At the r²SCAN+rVV10 level, YbPd(110)/Au(110) shows a work of separation of 2.65 J/m², a shortest distance across of 2.79 Å and a contact potential of -1.77 eV.
At the r²SCAN+rVV10 with HSE06 band edges level, a film of FeNi(100) on MoO3(100) (remark: this method failed a lab check: a barrier's change between two metals on one substrate) shows an electron barrier of 0.259 eV and a hole barrier of 2.94 eV.
According to r²SCAN+rVV10, Cu(111)/RuSi(110) (remark: this method failed a lab check: work of separation) has a work of separation of 3.48 J/m².
At the r²SCAN+rVV10 level, Im-3m Li(110) on I4/mcm Ta2Si(211), fit 2 shows a work of separation of 2.17 J/m², a shortest distance across of 2.46 Å and a contact potential of -1.25 eV.
At the r²SCAN level, W3Hf on amorphous Al2O3 (remark: a learned potential made the glass) shows a work function of the parted electrode of 3.64 eV and a unrelaxed work of separation of 2.76 J/m².
According to r²SCAN+rVV10 with HSE06 band edges, BaCO3(101) with an In2S3(001) overlayer has a valence offset (film less substrate) of 0.880 eV and a conduction offset (film less substrate) of -3.45 eV.
At the r²SCAN level, alpha-chromium sesquioxide shows a shear modulus of 118 GPa and a Young's modulus of 304 GPa. In the lab, Cr2O3 (R-3c) shows a shear modulus of 129 GPa and a Young's modulus of 276 GPa (possibly elevated).
At the r²SCAN+rVV10 level, cubic NbN(100)/CsN3(112) shows a shortest distance across of 2.35 Å and an interface dipole of 2.14 eV.
According to r²SCAN+rVV10, hexagonal GaN(11-20)/Si(110), coincidence cell 2 has a work of separation of 2.65 J/m², a shortest distance across of 1.78 Å and an interface dipole of -0.619 eV.
According to r²SCAN, ScTi4N5 (space group C2/m) (partner: Cu(111)) has a work of adhesion to Cu(111) by r2SCAN of 1.30 J/m², a wetting ratio with Cu(111) by r2SCAN of 0.41 and an energy of the interface with Cu(111) by r2SCAN of 1.75 J/m².
According to r²SCAN+rVV10, Pm-3n Nb3Au(110) on P6/mmm TaB2(10-11) has a work of separation of 4.11 J/m², a shortest distance across of 2.29 Å and a contact potential of -0.449 eV.
According to r²SCAN+rVV10, AuSn4(001)/Ba3V2O8(0001) has a shortest distance across of 2.21 Å and an interface dipole of 2.43 eV.